DFT results

r²SCAN+U gives barium pyrovanadate [#2] a theoretical band gap E_g of 3.95 eV. When it is measured, the band gap is 3.09 eV (powder, UV-visible absorption edge).